When neutral interstitial H in SiGe (P1, no. 1) (32-atom simulation cell) is calculated with GFN1-xTB (tight binding), the theoretical largest energy gap near the Fermi level is 0.227 eV and the theoretical occupied-unoccupied gap is 0.000 eV. As measured, Si0.5Ge0.5 (alloy, amorphous) has an optical gap of 1.43 eV (film, hydrogenated a-Si,Ge:H, about 50 at.% Ge, magnetron sputtered, Tauc plot).

We ran DFT-r2SCAN on MgCo2O4 (Fd-3m) and found that its theoretical largest energy gap near the Fermi level is 1.782 eV and its theoretical occupied-unoccupied gap is 1.782 eV.

We ran DFT-PBEsol on a P atom occupying a C lattice site (next to 1 Si and 3 Ti) in TiSiC2 (P6_3mc, no. 186) (1 out of 16) (remark: doubtful: the moment doesn't fit the electron count, so bands are partly filled on this k-mesh) and found that its theoretical largest energy gap near the Fermi level is 0.489 eV and its theoretical occupied-unoccupied gap is 0.000 eV.

We ran HSEsol on a neutral As-on-P antisite (site 2 of 3) in Al8P3As5 (Cm, no. 8) (32-atom simulation cell) and found that its theoretical largest energy gap near the Fermi level is 2.005 eV and its theoretical occupied-unoccupied gap is 2.005 eV.

When Sb2SeTe2 (R3m, no. 160) is calculated with DFT-HSE06, the theoretical largest energy gap near the Fermi level is 0.455 eV and the theoretical occupied-unoccupied gap is 0.455 eV. In the lab, Sb2SeTe2 (alloy, R-3m) shows a band gap of 0.24 eV (300 K, infrared transmission).

We ran DFT (LDA) on Ta2O5 (tantalum oxide) (Pmmn, no. 59) and found that its theoretical largest energy gap near the Fermi level is 2.067 eV and its theoretical occupied-unoccupied gap is 2.067 eV. Measurements on Ta2O5 (phase not stated) find a band gap of 4.0 eV (approximate).

When neutral interstitial H in scheelite LuVO4 (24-atom simulation cell) is calculated with rSCAN, the theoretical largest energy gap near the Fermi level is 2.160 eV and the theoretical occupied-unoccupied gap is 0.495 eV. As measured, undoped LuVO4 (I41/amd) has a band gap of 3.76 eV (optical absorption).

We ran DFT-PBE on a Si atom occupying a Bi lattice site in Cs2AgBiCl6 double perovskite (Fm-3m, no. 225) (1 out of 4) and found that its theoretical largest energy gap near the Fermi level is 1.593 eV and its theoretical occupied-unoccupied gap is 0.000 eV. As measured, undoped Cs2AgBiCl6 (double perovskite, Fm-3m) has a band gap of 2.77 eV.

When Se (P3_121, no. 152) is calculated with DFT-PBEsol, the theoretical largest energy gap near the Fermi level is 0.367 eV and the theoretical occupied-unoccupied gap is 0.367 eV. As measured, it has a band gap of 1.86 eV.

When MgCdS2 (magnesium cadmium sulfide) (P3m1, no. 156) is calculated with HSE06@PBE, the theoretical largest energy gap near the Fermi level is 2.915 eV and the theoretical occupied-unoccupied gap is 2.915 eV.

We ran r2SCAN0 on Sc2ZnGeO6 (R3, no. 146) and found that its theoretical largest energy gap near the Fermi level is 6.137 eV and its theoretical occupied-unoccupied gap is 6.137 eV.

We ran DFT-r2SCAN on a neutral Sb-on-As antisite (site 2 of 2) in Al3AsSb2 (P3m1, no. 156) (48-atom simulation cell) and found that its theoretical largest energy gap near the Fermi level is 0.620 eV and its theoretical occupied-unoccupied gap is 0.620 eV.

When CdHgZnS3 (P3m1) (under +2% of biaxial strain in the (0001) plane (on the ordered crystal's own axes)) is calculated with DFT-PBEsol, the theoretical largest energy gap near the Fermi level is 0.634 eV and the theoretical occupied-unoccupied gap is 0.634 eV.

When W3MoS8 (P-6m2) is calculated with DFT-HSE06, the theoretical largest energy gap near the Fermi level is 1.402 eV and the theoretical occupied-unoccupied gap is 1.402 eV. Measurements on Mo0.25W0.75S2 (alloy, P63/mmc) find an optical gap of 1.9 eV (1 layer, reflectance contrast at room temperature).

When a neutral S interstitial in Cd3Hg3SSe5 (P3m1) (36-atom cell) is calculated with PBE0 (remark: doubtful), the theoretical largest energy gap near the Fermi level is 0.756 eV and the theoretical occupied-unoccupied gap is 0.756 eV.

When neutral interstitial Ge in ilmenite-type ZnGeO3 (40-atom simulation cell) is calculated with PBE0@PBE (remark: doubtful), the theoretical largest energy gap near the Fermi level is 2.124 eV.

When Pb substituting for Ga (site 2 of 5) in Ga5AlP5As (Pm) (10% Pb) is calculated with DFT (LDA), the theoretical largest energy gap near the Fermi level is 0.465 eV and the theoretical occupied-unoccupied gap is 0.000 eV.

We ran vdW-DF-cx on a Sb atom occupying a Sn lattice site in PbCl2-type SnCl2 (1 out of 8) and found that its theoretical largest energy gap near the Fermi level is 1.554 eV and its theoretical occupied-unoccupied gap is 0.622 eV. In experiments on undoped SnCl2 (Pnma), the band gap is 3.9 eV (300 K, diffuse reflectance).

We ran HSEsol on cubic perovskite CsCdF3 (Pm-3m, no. 221) and found that its theoretical largest energy gap near the Fermi level is 5.250 eV and its theoretical occupied-unoccupied gap is 5.250 eV.

When a Sn atom occupying a Ga lattice site (site 1 of 3) in GaBN2 (P3m1, no. 156) (1 out of 12) is calculated with DFT-PBEsol, the theoretical largest energy gap near the Fermi level is 1.728 eV and the theoretical occupied-unoccupied gap is 0.000 eV.

When a S atom occupying a Cl lattice site (site 2 of 3) in Na4AgCl5 (sodium silver chloride) (Immm, no. 71) (1 out of 15) is calculated with DFT-PBE, the theoretical largest energy gap near the Fermi level is 2.369 eV and the theoretical occupied-unoccupied gap is 0.137 eV.

When LiCdPO4 (C2, no. 5) (+1.6% biaxial strain in the (110) plane) is calculated with HSE06@PBE, the theoretical largest energy gap near the Fermi level is 4.757 eV and the theoretical occupied-unoccupied gap is 4.757 eV.

When neutral interstitial O in ScGaN2 (scandium gallium nitride) (P3m1, no. 156) (36-atom simulation cell) is calculated with DFT-PBE, the theoretical largest energy gap near the Fermi level is 1.966 eV and the theoretical occupied-unoccupied gap is 1.966 eV.

When HfSnS2Se2 (P3m1) is calculated with DFT (LDA), the theoretical largest energy gap near the Fermi level is 0.484 eV and the theoretical occupied-unoccupied gap is 0.484 eV.